Computed values

Q: What does optB86b-vdW+SOC give for a (100)-oriented tetragonal Ir2PuSi2 surface (space group P4/nmm, no. 129) (4.1 Å slab) (remark: not the ground state)?
A: The workfunction is 4.44 eV.

Q: What does DFT (PBEsol) give for Nb on the Sc site in cubic Fe4GaSc (space group F-43m, no. 216) (1 of 4 replaced)?
A: The density of electronic states g(E) within roughly 0.4 eV on either side of the Fermi level is 0.799 states/eV per atom, the spin polarisation near the Fermi level is -6.32 % and the largest atomic spin magnetic moment is 1.696 μB.

Q: What does hybrid DFT (HSE06) give for a neutral missing Pd atom (site 3 of 3) in monoclinic InPd5Sc6 (space group C2/m, no. 12) (24-atom cell, chemical potentials of the pure elements) (remark: doubtful: it includes the strain energy of another functional's geometry)?
A: The formation enthalpy is 2.50 eV.

Q: What does DFT-LDA give for a (001)-oriented monoclinic CoPdY4 surface (space group C2/c, no. 15) (7.6 Å slab)?
A: The workfunction is 2.41 eV.

Q: What does DFT (r2SCAN) give for MnNi2Al3 (space group P4/mmm)?
A: The density of electronic states g(E) within roughly 0.4 eV on either side of the Fermi level is 0.442 states/eV per atom, the spin polarisation near the Fermi level is -0.35 % and the largest atomic spin magnetic moment is 3.153 μB.

Task: estimate the MACE-MPA-0 (machine-learned potential) result for a neutral Ca vacancy in Rb4CaBr6 (space group R-3c) (44-atom cell, from the pure elements).
Answer: formation enthalpy 6.03 eV

Task: estimate the DFT (r2SCAN) result for monoclinic ordered PbSi2.5Ge1.5O9 (space group Pm, no. 6).
Answer: mean Si–neighbor distance (4 nearest neighbors) 1.683 angstrom and mean Ge–neighbor distance (4 nearest neighbors) 1.746 angstrom

Task: estimate the r2SCAN+D3(BJ) result for an ultrathin sheet of hexagonal Se2Zr (space group P-6m2, no. 187) (3-layer stack) (remark: doubtful).
Answer: E_vac − E_CBM 5.63 eV
Experimentally, Se2Zr (P-3m1) has an electron affinity of 5.02 eV ((001) face, photoemission threshold minus known band gap).

Q: What does PET-OMat-S (machine-learned potential) give for orthorhombic MoTiV4 (space group Cmmm, no. 65)?
A: The aggregate shear-wave velocity VS is 2.047 km s⁻¹ and the Debye temperature from elastic constants is 284.6 K.

Task: estimate the r2SCAN+D3(BJ) result for a (100)-oriented tetragonal As2PdZr surface (space group P4/nmm, no. 129) (9.7 Å slab).
Answer: surface formation energy 1.64 J/m^2

Task: estimate the DFT (r2SCAN) result for a neutral missing Se atom (site 1 of 2) in monoclinic Cu2Se3SiTeZn (space group Cm, no. 8) (32-atom host supercell).
Answer: mean radial displacement of the defect's first coordination shell (positive outward) 0.311 angstrom and largest host-atom relaxation distance 0.556 angstrom

Task: estimate the DFT (r2SCAN) result for the (10-10) surface of La3Pd2CuAl3 (space group P-62m) (18.8 Å film).
Answer: workfunction 2.45 eV